## LaBiAl2O6 in R32
MACE-MPA-0 (machine-learned potential) results
remark: without LO-TO splitting
highest optical phonon frequency at Γ: 706 cm^-1

## CdTe, ε_[111] = -1%, uniaxial
GGA-PBEsol results
remark: doubtful
low-frequency dielectric constant: 12
experimental value: unstrained CdTe (zincblende, F-43m): static permittivity = 10.2 (300 K)

## Mo2PtAg in Pmm2
revPBE results
calculated energy gap: 0.0 eV

## 2H-WSe2 in P63/mmc, at 2 GPa
PBE+D3(BJ) results
low-frequency dielectric constant: 14
experimental value: WSe2 (P63/mmc) at ambient pressure: static permittivity = 9 (along c)

## tetragonal SrSnO3 in I4/mcm
rigid-ion Morse (force field) results
atomic volume: 13 Å³ per atom
experimental value: SrSnO3 (Pnma): volume = 13.13 Å³/atom (diffraction)

## tetragonal Sr2NiMoO6, ε_[100] = +3%, uniaxial
r²SCAN results
unit-cell edge length c: 7.840 Å
mass per unit volume: 5.739 g/cc
mean nearest-neighbour (NN) spacing: 2.070 Å
shortest Sr–X distance (X in the first shell): 2.630 Å
largest Sr–ligand distance in the first coordination shell: 2.960 Å
experimental value: unstrained Sr2NiMoO6 (I4/m): a = 5.547, c = 7.897 Å (295 K, neutron powder diffraction)

## ScBN2 in P4/mmm
GGA-PBE results
atomic volume: 9 Å³ per atom

## Nb2O5 in Pbam
GGA-PBE results
mass per unit volume: 3.554 g/cc
mean nearest-neighbour (NN) spacing: 1.855 Å
unit cell dimension a: 5.731 Å
b lattice parameter: 12.09 Å
unit-cell edge length c: 3.584 Å
shortest interatomic distance involving Nb: 1.800 Å
experimental value: Nb2O5 (phase not stated): density = 4.47 g/cm³ (theoretical (fully dense))